Calculated properties

- orthorhombic Na2O2Pt [Immm], at 600 K: r2SCAN meta-GGA lattice heat conductivity 9.0 W m⁻¹ K⁻¹, lattice contribution to thermal conductivity in the isotopically pure limit 9.1 W m⁻¹ K⁻¹, lattice thermal conductivity κL for 100 nm grains 7.2 W m⁻¹ K⁻¹, thermal diffusivity due to phonons 3.1 mm²/s, volumetric heat capacity at constant volume 2.91 MJ/(m³ K), heat-capacity-weighted mean anharmonic linewidth relative to frequency (%) 3.7
- MnCrO4 [Cmcm], at 300 K: r2SCAN+U lattice thermal conductivity along the a axis 8.3 W m⁻¹ K⁻¹, LTC along the b-axis 5.3 W m⁻¹ K⁻¹, lattice thermal conductivity along the c axis 5.8 W m⁻¹ K⁻¹
- rhombohedral MgSSeZn [R3m], at 600 K: r2SCAN meta-GGA lattice heat conductivity 7.4 W m⁻¹ K⁻¹, lattice contribution to thermal conductivity in the isotopically pure limit 7.5 W m⁻¹ K⁻¹, lattice thermal conductivity κL for 100 nm grains 4.9 W m⁻¹ K⁻¹, thermal diffusivity due to phonons 4.2 mm²/s, volumetric heat capacity at constant volume 1.78 MJ/(m³ K), heat-capacity-weighted mean anharmonic linewidth relative to frequency (%) 2.5
- trigonal Mg2O3V [P-3m1], at 300 K: r2SCAN+U lattice heat conductivity 31 W m⁻¹ K⁻¹, lattice contribution to thermal conductivity in the isotopically pure limit 33 W m⁻¹ K⁻¹, lattice thermal conductivity κL for 100 nm grains 20 W m⁻¹ K⁻¹, thermal diffusivity due to phonons 9.5 mm²/s, volumetric heat capacity at constant volume 3.26 MJ/(m³ K), heat-capacity-weighted mean anharmonic linewidth relative to frequency (%) 0.58
- monoclinic Ba4GeI4 [C2/m], at 300 K: r2SCAN+rVV10 lattice heat conductivity 0.96 W m⁻¹ K⁻¹, lattice contribution to thermal conductivity in the isotopically pure limit 0.97 W m⁻¹ K⁻¹, lattice thermal conductivity κL for 100 nm grains 0.74 W m⁻¹ K⁻¹, thermal diffusivity due to phonons 1.1 mm²/s, volumetric heat capacity at constant volume 0.88 MJ/(m³ K), heat-capacity-weighted mean anharmonic linewidth relative to frequency (%) 2.3
- CuCd2(PO4)2 [P-1], at 300 K: r2SCAN meta-GGA lattice thermal conductivity along the a axis 4.0 W m⁻¹ K⁻¹, LTC along the b-axis 4.0 W m⁻¹ K⁻¹, lattice thermal conductivity along the c axis 3.8 W m⁻¹ K⁻¹
- rhombohedral CrO6Sc3 [R-3], at 300 K: r2SCAN+U lattice thermal conductivity along the a axis 19 W m⁻¹ K⁻¹, LTC along the b-axis 19 W m⁻¹ K⁻¹, lattice thermal conductivity along the c axis 18 W m⁻¹ K⁻¹
- pseudocubic Si3P4 [P-43m], at 600 K: r2SCAN meta-GGA lattice heat conductivity 17 W m⁻¹ K⁻¹, lattice contribution to thermal conductivity in the isotopically pure limit 17 W m⁻¹ K⁻¹, lattice thermal conductivity κL for 100 nm grains 11 W m⁻¹ K⁻¹, thermal diffusivity due to phonons 8.3 mm²/s, volumetric heat capacity at constant volume 2.09 MJ/(m³ K), heat-capacity-weighted mean anharmonic linewidth relative to frequency (%) 0.85
- Ba6Te5Se [C2/m], at 300 K: r2SCAN+rVV10 lattice thermal conductivity along the a axis 5.0 W m⁻¹ K⁻¹, LTC along the b-axis 4.4 W m⁻¹ K⁻¹, lattice thermal conductivity along the c axis 5.0 W m⁻¹ K⁻¹
- cubic BiRhS [P213], at 300 K: r2SCAN meta-GGA lattice heat conductivity 22 W m⁻¹ K⁻¹, lattice contribution to thermal conductivity in the isotopically pure limit 22 W m⁻¹ K⁻¹, lattice thermal conductivity κL for 100 nm grains 6.1 W m⁻¹ K⁻¹, thermal diffusivity due to phonons 11 mm²/s, volumetric heat capacity at constant volume 1.95 MJ/(m³ K), heat-capacity-weighted mean anharmonic linewidth relative to frequency (%) 0.55
- tetragonal CaSe2 [I4/mcm], at 600 K: r2SCAN meta-GGA lattice thermal conductivity along the a axis 1.8 W m⁻¹ K⁻¹, LTC along the b-axis 1.8 W m⁻¹ K⁻¹, lattice thermal conductivity along the c axis 1.4 W m⁻¹ K⁻¹
- CeMnAsO [P4/nmm], at 300 K: r2SCAN meta-GGA lattice heat conductivity 8.3 W m⁻¹ K⁻¹, lattice contribution to thermal conductivity in the isotopically pure limit 8.3 W m⁻¹ K⁻¹, lattice thermal conductivity κL for 100 nm grains 5.3 W m⁻¹ K⁻¹, thermal diffusivity due to phonons 4.1 mm²/s, volumetric heat capacity at constant volume 2.04 MJ/(m³ K), heat-capacity-weighted mean anharmonic linewidth relative to frequency (%) 1.5
- double perovskite CoMnNd2O6, at 600 K: r2SCAN+U lattice heat conductivity 3.0 W m⁻¹ K⁻¹, lattice contribution to thermal conductivity in the isotopically pure limit 3.0 W m⁻¹ K⁻¹, lattice thermal conductivity κL for 100 nm grains 2.4 W m⁻¹ K⁻¹, thermal diffusivity due to phonons 0.90 mm²/s, volumetric heat capacity at constant volume 3.35 MJ/(m³ K), heat-capacity-weighted mean anharmonic linewidth relative to frequency (%) 4.6
- triclinic BCdLiO3 [P-1], at 300 K: r2SCAN meta-GGA lattice thermal conductivity along the a axis 6.0 W m⁻¹ K⁻¹, LTC along the b-axis 7.1 W m⁻¹ K⁻¹, lattice thermal conductivity along the c axis 5.3 W m⁻¹ K⁻¹
- rhombohedral InPSZn [R3m], at 300 K: r2SCAN meta-GGA lattice heat conductivity 13 W m⁻¹ K⁻¹, lattice contribution to thermal conductivity in the isotopically pure limit 13 W m⁻¹ K⁻¹, lattice thermal conductivity κL for 100 nm grains 5.5 W m⁻¹ K⁻¹, thermal diffusivity due to phonons 8.1 mm²/s, volumetric heat capacity at constant volume 1.64 MJ/(m³ K), heat-capacity-weighted mean anharmonic linewidth relative to frequency (%) 2.0
- Ag3NbSe4 [P-43m], at 600 K: r2SCAN+rVV10 lattice heat conductivity 0.71 W m⁻¹ K⁻¹, lattice contribution to thermal conductivity in the isotopically pure limit 0.71 W m⁻¹ K⁻¹, lattice thermal conductivity κL for 100 nm grains 0.56 W m⁻¹ K⁻¹, thermal diffusivity due to phonons 0.50 mm²/s, volumetric heat capacity at constant volume 1.42 MJ/(m³ K), heat-capacity-weighted mean anharmonic linewidth relative to frequency (%) 7.8
- rhombohedral CF2Sc2 [R-3m], at 300 K: r2SCAN+rVV10 lattice thermal conductivity along the a axis 30 W m⁻¹ K⁻¹, LTC along the b-axis 30 W m⁻¹ K⁻¹, lattice thermal conductivity along the c axis 3.4 W m⁻¹ K⁻¹
- alpha-BiBr [C2/m], at 300 K: r2SCAN+rVV10 lattice heat conductivity 0.78 W m⁻¹ K⁻¹, lattice contribution to thermal conductivity in the isotopically pure limit 0.78 W m⁻¹ K⁻¹, lattice thermal conductivity κL for 100 nm grains 0.68 W m⁻¹ K⁻¹, thermal diffusivity due to phonons 0.66 mm²/s, volumetric heat capacity at constant volume 1.18 MJ/(m³ K), heat-capacity-weighted mean anharmonic linewidth relative to frequency (%) 3.1
- defect chalcopyrite Al2CdS4 [I-4], at 600 K: r2SCAN meta-GGA lattice heat conductivity 3.1 W m⁻¹ K⁻¹, lattice contribution to thermal conductivity in the isotopically pure limit 3.1 W m⁻¹ K⁻¹, lattice thermal conductivity κL for 100 nm grains 1.8 W m⁻¹ K⁻¹, thermal diffusivity due to phonons 1.8 mm²/s, volumetric heat capacity at constant volume 1.75 MJ/(m³ K), heat-capacity-weighted mean anharmonic linewidth relative to frequency (%) 2.6
- monoclinic Cl4OsSc4 [C2/c], at 300 K: r2SCAN meta-GGA lattice heat conductivity 2.8 W m⁻¹ K⁻¹, lattice contribution to thermal conductivity in the isotopically pure limit 2.8 W m⁻¹ K⁻¹, lattice thermal conductivity κL for 100 nm grains 2.1 W m⁻¹ K⁻¹, thermal diffusivity due to phonons 1.6 mm²/s, volumetric heat capacity at constant volume 1.76 MJ/(m³ K), heat-capacity-weighted mean anharmonic linewidth relative to frequency (%) 1.9
- BiBO3 [P21/c], at 300 K: r2SCAN meta-GGA lattice thermal conductivity along the a axis 2.1 W m⁻¹ K⁻¹, LTC along the b-axis 2.1 W m⁻¹ K⁻¹, lattice thermal conductivity along the c axis 2.3 W m⁻¹ K⁻¹
- rhombohedral CaSe2Sr [R-3m], at 600 K: r2SCAN+rVV10 lattice heat conductivity 4.4 W m⁻¹ K⁻¹, lattice contribution to thermal conductivity in the isotopically pure limit 4.5 W m⁻¹ K⁻¹, lattice thermal conductivity κL for 100 nm grains 3.6 W m⁻¹ K⁻¹, thermal diffusivity due to phonons 3.0 mm²/s, volumetric heat capacity at constant volume 1.46 MJ/(m³ K), heat-capacity-weighted mean anharmonic linewidth relative to frequency (%) 2.1
- hexagonal perovskite Cl3NiRb, at 300 K: r2SCAN+U lattice heat conductivity 1.3 W m⁻¹ K⁻¹, lattice contribution to thermal conductivity in the isotopically pure limit 1.4 W m⁻¹ K⁻¹, lattice thermal conductivity κL for 100 nm grains 1.3 W m⁻¹ K⁻¹, thermal diffusivity due to phonons 0.86 mm²/s, volumetric heat capacity at constant volume 1.57 MJ/(m³ K), heat-capacity-weighted mean anharmonic linewidth relative to frequency (%) 7.9
- Sm2TiO5 [Pnma], at 300 K: r2SCAN meta-GGA lattice heat conductivity 6.8 W m⁻¹ K⁻¹, lattice contribution to thermal conductivity in the isotopically pure limit 6.9 W m⁻¹ K⁻¹, lattice thermal conductivity κL for 100 nm grains 3.9 W m⁻¹ K⁻¹, thermal diffusivity due to phonons 3.0 mm²/s, volumetric heat capacity at constant volume 2.28 MJ/(m³ K), heat-capacity-weighted mean anharmonic linewidth relative to frequency (%) 2.2
- α-quartz SiO2 [P3221], at 300 K: r2SCAN meta-GGA lattice thermal conductivity along the a axis 5.1 W m⁻¹ K⁻¹, LTC along the b-axis 5.1 W m⁻¹ K⁻¹, lattice thermal conductivity along the c axis 9.1 W m⁻¹ K⁻¹ [experiment: thermal conductivity 6.21 W/(m K) (single crystal, in the basal plane, 300 K, TPRC recommended value from compiled measurements), thermal conductivity 0.104 W/(cm K), or 10.4 W/(m K) (quartz, single crystal, along c, 300 K, recommended values, high purity)]
- orthorhombic MgMo2O5 [Cmcm], at 600 K: r2SCAN+U lattice thermal conductivity along the a axis 3.9 W m⁻¹ K⁻¹, LTC along the b-axis 3.0 W m⁻¹ K⁻¹, lattice thermal conductivity along the c axis 3.4 W m⁻¹ K⁻¹
- CaPtO3 [Cmcm], at 300 K: r2SCAN meta-GGA lattice heat conductivity 27 W m⁻¹ K⁻¹, lattice contribution to thermal conductivity in the isotopically pure limit 27 W m⁻¹ K⁻¹, lattice thermal conductivity κL for 100 nm grains 16 W m⁻¹ K⁻¹, thermal diffusivity due to phonons 9.8 mm²/s, volumetric heat capacity at constant volume 2.74 MJ/(m³ K), heat-capacity-weighted mean anharmonic linewidth relative to frequency (%) 0.72
- triclinic AuF6Sr [P-1], at 300 K: r2SCAN meta-GGA lattice heat conductivity 1.7 W m⁻¹ K⁻¹, lattice contribution to thermal conductivity in the isotopically pure limit 1.7 W m⁻¹ K⁻¹, lattice thermal conductivity κL for 100 nm grains 1.5 W m⁻¹ K⁻¹, thermal diffusivity due to phonons 0.62 mm²/s, volumetric heat capacity at constant volume 2.69 MJ/(m³ K), heat-capacity-weighted mean anharmonic linewidth relative to frequency (%) 5.0
- rhombohedral Ba4SSe3 [R-3m], at 300 K: r2SCAN+rVV10 lattice thermal conductivity along the a axis 5.7 W m⁻¹ K⁻¹, LTC along the b-axis 5.7 W m⁻¹ K⁻¹, lattice thermal conductivity along the c axis 5.6 W m⁻¹ K⁻¹
- orthorhombic AgBaLaSTe2 [Cmcm], at 300 K: r2SCAN+rVV10 lattice heat conductivity 2.0 W m⁻¹ K⁻¹, lattice contribution to thermal conductivity in the isotopically pure limit 2.0 W m⁻¹ K⁻¹, lattice thermal conductivity κL for 100 nm grains 1.4 W m⁻¹ K⁻¹, thermal diffusivity due to phonons 1.5 mm²/s, volumetric heat capacity at constant volume 1.31 MJ/(m³ K), heat-capacity-weighted mean anharmonic linewidth relative to frequency (%) 2.4
- monoclinic O7P2Si [P21/c], at 300 K: r2SCAN meta-GGA lattice heat conductivity 7.6 W m⁻¹ K⁻¹, lattice contribution to thermal conductivity in the isotopically pure limit 7.6 W m⁻¹ K⁻¹, lattice thermal conductivity κL for 100 nm grains 5.6 W m⁻¹ K⁻¹, thermal diffusivity due to phonons 3.5 mm²/s, volumetric heat capacity at constant volume 2.15 MJ/(m³ K), heat-capacity-weighted mean anharmonic linewidth relative to frequency (%) 1.2
- CsGaS2-mC16, at 300 K: r2SCAN+rVV10 lattice heat conductivity 1.7 W m⁻¹ K⁻¹, lattice contribution to thermal conductivity in the isotopically pure limit 1.8 W m⁻¹ K⁻¹, lattice thermal conductivity κL for 100 nm grains 1.5 W m⁻¹ K⁻¹, thermal diffusivity due to phonons 1.4 mm²/s, volumetric heat capacity at constant volume 1.27 MJ/(m³ K), heat-capacity-weighted mean anharmonic linewidth relative to frequency (%) 3.5